First-principles data

formula, symmetry, case, functional, remark, result, measured
MgSiNSb, P3m1, -, GW (G0W0 from PBE), -, computed E_gap 0.8 eV, -
SrSeS, Cc, -, MACE-MPA-0 (machine-learned potential), -, Hill shear modulus 14.03 GPa; Young's modulus E in the Hill approximation 37.19 GPa, -
magnesium chromate(VI), Cmcm, -, LAK, doubtful: it includes the strain energy of another functional's geometry, ΔH_f -2.3 eV/atom, "MgCrO4 (phase not stated): formation enthalpy = -318.3 kcal/mol, or -2.3 eV/atom"
IrRuNiAl₃, P3m1, -, MACE-MPA-0 (machine-learned potential), -, Hill shear modulus 90.56 GPa; Young's modulus E in the Hill approximation 237.3 GPa; C11 350.8 GPa; C12 147.1 GPa; C13 125.7 GPa; C33 374.5 GPa, -
HfTi₂TaO₈, Imm2, -, HSE06, -, net magnetic moment μ 0.1 μ_B/atom, -
MoRu, P-6m2, at 2.5 GPa, rSCAN, -, N(E) within ~0.2 eV of E_F 0.833 states/eV per atom; mean magnitude of the group velocity on the Fermi surface 5.335 10⁵ m/s, -
TaNbSe8, P422, -, PBE, -, C33 127.1 GPa; C44 25.21 GPa, -
W₂VN₃, C2/m, -, PBE, -, computed E_gap 0.0 eV, -
Bi2Se3, Pnma, -1.6% biaxial strain in the (010) plane, MACE-MPA-0+D3(BJ) (machine-learned potential), -, atomic volume 27 Å³/atom, unstrained Bi2Se3 (Pnma): volume = 28.11 Å³/atom (diffraction)
Li₄SrSe₂F₂, P4/mmm, -, PET-MAD-S 1.6+D3(BJ) (machine-learned potential), -, atomic volume 21 Å³/atom, -
MgSnO₂, Pm, under an applied pressure of 5 GPa, PBE+D3(BJ), -, longest O bond length in the first coordination shell 2.291 Å; relative volume variation -9.410 %, -
Sr₂TaSnO₆, P4/mmm, under an applied pressure of 5 GPa, PBEsol, -, N(E) within ~0.2 eV of E_F 0.212 states/eV per atom, -
ordered Mg₀.₅Cd₀.₅S, I4̄2d, -, PBEsol, -, atomic volume 24 Å³/atom, -
ordered Na₀.₂₅Li₁.₇₅O, Cm, -0.5% (010) biaxial strain, PBEsol, -, atomic volume 9 Å³/atom, -
WTiMoS₆, -, "2D slab, uniaxial ΔL/L_0 = -1% along the in-plane direction orthogonal to a shortest lattice vector", GFN1-xTB (tight binding), doubtful: the gap is so narrow that the bands may be crossed or inverted, computed lowest direct bandgap 0.135 eV, -
ZrTi₂N₃, P2/m, uniaxial [010] strain of +2.4%, PBEsol, -, lattice parameter along the a axis 5.289 Å; b lattice parameter 3.144 Å; unit-cell edge length c 7.460 Å; density ρ 6.130 g/cm^3; average nearest-neighbor distance ⟨d_NN⟩ 2.139 Å; shortest center-to-vertex distance in the Ti coordination polyhedron 2.096 Å, -
NbWMo₂Se₈, P3m1, under an applied pressure of 6 GPa, PBEsol, -, N(E) within ~0.4 eV of E_F 0.216 states/eV per atom, -
Ir₂Cu₃Al₃, P6̄m2, -, PBE, -, lattice parameter along the a axis 4.219 Å; unit-cell edge length c 7.692 Å; density ρ 9.188 g/cm^3; average nearest-neighbor distance ⟨d_NN⟩ 2.472 Å; shortest center-to-vertex distance in the Al coordination polyhedron 2.436 Å; longest Al bond length in the first coordination shell 2.777 Å, -
Mg2PI, P3m1, -, HSE06, -, computed lowest direct bandgap 2.901 eV, -
AgCuAl2S4, I-4, -, PBE+D3, -, lowest optical phonon frequency at Γ (imaginary shown as negative) 68.24 cm⁻¹, -
Ni₂Cu, I4/mmm, -, PBEsol, -, N(E) within ~0.2 eV of E_F 1.464 states/eV per atom; mean magnitude of the group velocity on the Fermi surface 2.187 10⁵ m/s; spin polarization near the Fermi level -70.15 %; maximum spin magnetic moment on a single atom 0.490 μB, -
ordered InAs₀.₇₅P₀.₂₅, P4̄3m, -, PET-OMat-S+D3(BJ) (machine-learned potential), -, atomic volume 28 Å³/atom, -
RbPb₂PBr₂, P6̄m2, -2% (0001) biaxial strain, RPBE, -, energy relative to the unstrained structure 4.242 meV/atom; avg. in-plane stress (+ = tension) -0.983 GPa, -
SnNi₂P₂, Cmcm, -, PBE, -, atomic volume 17 Å³/atom, -
AgP₂VSe₆, C2, -, HSE06, -, net magnetic moment μ 0.2 μ_B/atom, saturation moment per atom = 0.15 μB (isothermal magnetization)
W3MoSe6Te2, Pmm2, +1% uniaxial strain along [001], PBE+D3(BJ), -, energy relative to the unstrained structure 1.038 meV/atom; uniaxial tensile stress (negative in compression) 1.630 GPa, -
LiBiSe₂, R3̄m, -, r²SCAN, -, computed lowest direct bandgap 1.322 eV, -
Sr₂AgO₆I, Fm3̄m, -, PBE, -, bulk modulus B 92 GPa, -
KSrHfBiO₆, F4̄3m, +1.5% (111) biaxial strain, BLYP, -, computed E_gap 1.1 eV, -
Co4Hf4Si7, I4/mmm, -1% uniaxial strain along [001], MACE-MPA-0 (machine-learned potential), -, atomic volume 14 Å³/atom, -
MgIn2S4, Fd-3m, -, PBEsol, -, lattice parameter along the a axis 10.76 Å; density ρ 4.079 g/cm^3; average nearest-neighbor distance ⟨d_NN⟩ 2.507 Å, "a = 10.708 Å (spinel, inverse spinel), density = 4.132 g/cm³ (spinel, X-ray density)"
AlGa3N4, P-43m, -, WC, -, hole effective mass m_h* harmonically averaged over directions 0.455 m₀, -